DFT results

Ca3RhCu (P21/m), -0.8% (100) biaxial strain by r²SCAN -> mean atomic volume 24.5 Å³ per atom
B19 TiPt, +2% (100) biaxial strain by GGA-PBEsol -> mean atomic volume 15.4 Å³ per atom; vs measured: unstrained TiPt (Pm-3m): volume = 16.26 Å³/atom (diffraction)